Simulation summary

formula	symmetry	system	experiment	method	remark	result
hexagonal yttrium platinum antimonide (YPtSb)	No. 186	-	YPtSb (F-43m): volume 23.05 Å³/atom (diffraction)	DFT-r2SCAN	-	volume 22.5 Å³ per atom
rhombohedral Sn₃Ir₂Te₃	No. 148	without spin polarization	-	r2SCAN+rVV10	-	energy of formation -0.41 eV per atom
tetragonal Rb₂CdTiO₄	No. 82	-	-	DFT (LDA)	-	net moment 0.00 μB per atom
monoclinic KNdPdO₃	No. 12	-	-	DFT-HSE06	4f levels left out	calculated least direct gap 2.68 eV